ZrCl$_{4}$ (P2/c), under 1.5 GPa pressure by r²SCAN+D3(BJ) → length of lattice vector a 6.127 angstrom, b 7.109 angstrom, c-axis lattice parameter 6.113 angstrom, density 3.082 g/cc, mean distance to the closest neighbouring atom 2.385 angstrom, minimum first-shell distance around Zr 2.316 angstrom [experimental value: ZrCl4 (P2/c): a = 6.361, b = 7.407, c = 6.256 Å (X-ray diffraction, on the paper's own axes); ZrCl4 (monoclinic, P2/c) at ambient pressure: density = 2.8 g/cm³]
Zr$_{3}$Mo$_{2}$N$_{5}$ (R-3m) by PET-OMat-S (machine-learned potential) → elastic tensor component C$_{44}$ 178.8 GPa, ν (Hill average) 0.355, polycrystalline longitudinal elastic wave velocity v$_{l}$ 6.808 km s⁻¹, transverse sound velocity v$_{t}$ of the polycrystalline aggregate 3.229 km s⁻¹, Debye temperature Θ$_{D}$ from the average sound velocity 482.3 K
HfW3Se8 (P1) by PBEsol → density 9.729 g/cc, mean distance to the closest neighbouring atom 2.526 angstrom, length of lattice vector a 5.875 angstrom, b 5.953 angstrom, c-axis lattice parameter 6.674 angstrom, W-site bond length averaged over the 7 nearest neighbours 2.622 angstrom
Ru$_{2}$CoAl$_{3}$ (Pmmm) by PET-OMat-S (machine-learned potential) → G$_{VRH}$ 103.9 GPa, Hill-averaged Young's modulus 262.9 GPa
Zn$_{4}$SSe$_{2}$Te (P3m1) by PET-OMat-S (machine-learned potential) → G$_{VRH}$ 25.42 GPa, Hill-averaged Young's modulus 65.81 GPa, elastic tensor component C$_{11}$ 89.26 GPa, elastic tensor component C$_{12}$ 38.97 GPa, elastic tensor component C$_{13}$ 29.04 GPa, elastic tensor component C$_{33}$ 108.3 GPa
Pd$_{2}$Ir$_{2}$GeSi (P-6m2) by BLYP (remark: doubtful: it includes the strain energy of another functional's geometry) → E$_{form}$ 0.1 eV/atom
CoAg (Pm-3m) by PBE → density 9.566 g/cc, mean distance to the closest neighbouring atom 2.659 angstrom, length of lattice vector a 3.071 angstrom, d$_{min}$(Ag–any atom) 2.659 angstrom
MgSiN$_{2}$ (R3m), +1.5% (0001) biaxial strain by PBE (remark: without LO-TO splitting) → maximum zone-center phonon frequency (no LO-TO splitting) 1015 cm⁻¹ [experimental value: unstrained MgSiN2 (wurtzite-derived orthorhombic, Pna21): highest zone-centre phonon = 1026 cm⁻¹ (powder, Raman)]
Ba$_{2}$PbSn$_{3}$O$_{9}$ (P4/mmm), under 5 GPa pressure by PBE → average volume per atom 14 Å3/atom
ScTaPd6 (P4/mmm), +4.5% uniaxial strain along [001] by PBEsol → average volume per atom 15 Å3/atom
fluorite TiO$_{2}$ (Fm-3m), under 6 GPa pressure by r2SCAN (remark: without LO-TO splitting) → maximum zone-center phonon frequency (no LO-TO splitting) 613 cm⁻¹ [experimental value: TiO2 (rutile, P42/mnm) at ambient pressure: highest zone-centre phonon = 826 cm⁻¹ (Raman)]
PbZnSSe (P3m1) by PBE → density 5.458 g/cc, mean distance to the closest neighbouring atom 2.535 angstrom, length of lattice vector a 4.126 angstrom, c-axis lattice parameter 7.914 angstrom, Pb-site bond length averaged over the 4 nearest neighbours 2.906 angstrom
RbNaCO$_{3}$ (P3m1), uniaxial strain ∥ [0001]: -1% by PBEsol → ΔE vs. the undeformed cell 0.198 meV per atom, σ (uniaxial, tension positive) -0.307 GPa
Al4Ga4Fe4Ho (I4/mmm) by PBE → E$_{form}$ -0.4 eV/atom
Mg$_{3}$Zn$_{3}$SSe$_{5}$ (Cm), +0.75% (001) biaxial strain by r2SCAN → average volume per atom 24 Å3/atom
SnWS3Se (P3m1) by r²SCAN+D3(BJ) → average volume per atom 21 Å3/atom